Within PBE, ordered In0.75Al0.25 [P-6m2, No. 187] (remark: doubtful) is found to have an average band velocity magnitude at EF of 9.887 10⁵ m/s. fluorite-type Al2Pt [Fm-3m, No. 225] was studied in PET-OMAD-S (machine-learned potential), where its arithmetic mean of the Voigt and Reuss shear moduli equals 45.35 GPa, its Young's modulus (Voigt–Reuss–Hill average) equals 122.2 GPa, its C11 equals 181.5 GPa, its C12 equals 108.9 GPa, its C44 equals 52.62 GPa and its Poisson's ratio (Hill) equals 0.347. Within PBEsol, O6Si2Ti [C2/c, No. 15] is found to have a conduction-band effective mass of 7.50 m₀. ordered SnS1.5Se0.5 [P3m1, No. 156] (+1% biaxial strain parallel to (0001)) was studied in GW (G0W0@PBE), where its calculated energy band gap equals 1.4 eV. Within r2SCAN, SnSi2Ge3 [P3m1] (-0.5% uniaxial strain along [0001]) is found to have a total energy per atom referenced to zero strain of 0.282 meV/atom and a longitudinal stress in uniaxial tension (+) or compression (−) of -0.764 GPa. Within r2SCAN, KMgScH6 [P-6m2] is found to have a conduction-band effective mass of 0.69 m₀. Within PET-OMat-S (machine-learned potential), C3Mo2Nb3Ti [P3m1, No. 156] is found to have a cell volume per atom of 14 Å3/atom. beta-MnO2 [P42/mnm] was studied in PBEsol, where its cell volume per atom equals 9 Å3/atom. As measured, it has a volume of 9.30 Å³/atom (diffraction). Within AM05, rock-salt BrCs is found to have a cell volume per atom of 49 Å3/atom. Within r²SCAN+D3(BJ), ClLaLiP [R3m, No. 160] (remark: doubtful: it includes the strain energy of another functional's geometry) is found to have an E_f of -1.7 eV per atom. Within MACE-MPA-0 (machine-learned potential), Al3CuNiRu3 [Amm2, No. 38] (-0.5% biaxial strain parallel to (001)) is found to have a total energy per atom referenced to zero strain of 0.715 meV/atom and an avg. in-plane stress (+ = tension) of -1.759 GPa. Within MACE-MPA-0 (machine-learned potential), Ge3Sb8Si2Sn [Pm, No. 6] is found to have a cell volume per atom of 31 Å3/atom. ordered Sn0.5Ge0.5 [P6_3mc, No. 186] (under 6 GPa) was studied in PBE, where its mass density equals 5.873 g cm⁻³, its avg. NN distance rNN equals 2.597 Å and its d_min(Sn–any atom) equals 2.597 Å. Within PBEsol, GeMgN4SiSn [Cm, No. 8] (-1% biaxial strain parallel to (001)) (remark: doubtful) is found to have a hole conductivity effective mass (directional harmonic mean) of 0.601 m₀. Within PET-OMat-S (machine-learned potential), KO3Ta [Pm-3m, No. 221] (under biaxial strain of -3% in the (001) plane, other dimensions fixed) (remark: without LO-TO splitting) is found to have an ω_max(Γ) of 629 cm-1. In experiments on unstrained KO3Ta (cubic perovskite, Pm-3m), the highest zone-centre phonon is 838 cm⁻¹ (295 K, infrared reflectance). Within GW (G0W0@PBEsol), GeSnO4 [Cmmm] is found to have a calculated minimum direct band gap of 2.126 eV. orthorhombic MgSiN2 [Pna21] (+2% uniaxial strain along [100]) was studied in PBE, where its calculated minimum direct band gap equals 4.299 eV. Experiment gives MgSiN2 (Pna21) a smallest direct gap of 6.35 eV (film, optical transmittance). Within PET-OMat-S (machine-learned potential), AgHf2 [Fmmm, No. 69] is found to have a cell volume per atom of 21 Å3/atom. Mo4S5SeTe2 [P3m1, No. 156] (-3% biaxial strain parallel to (0001)) was studied in rev-vdW-DF2, where its a-axis length equals 3.175 Å, its cell parameter along the c axis equals 26.02 Å, its mass density equals 6.422 g cm⁻³, its avg. NN distance rNN equals 2.462 Å, its shortest center-to-vertex distance in the Mo coordination polyhedron equals 2.391 Å and its longest Mo bond length in the first coordination shell equals 2.707 Å. Cl6Cs2LaNa [P4/mmm, No. 123] was studied in PBEsol, where its conduction-band effective mass equals 2.67 m₀. Within optB88-vdW, S2SnZn [P4mm, No. 99] (remark: doubtful) is found to have a density of states within about 0.2 eV of the Fermi energy of 0.142 states/eV per atom. Within PET-MAD-S 1.6 (machine-learned potential), N7V2W5 [Amm2, No. 38] (remark: without LO-TO splitting) is found to have an ω_max(Γ) of 608 cm-1. Bi3SbSe3Te3 [Cm, No. 8] was studied in HSE06@PBE, where its calculated minimum direct band gap equals 0.841 eV. Within PBE+U, As2CuMn2O8 [P2_1/c, No. 14] is found to have a calculated band gap on the k-point mesh, which may exceed the true gap (0 if below 0.1 eV) of 0.78 eV.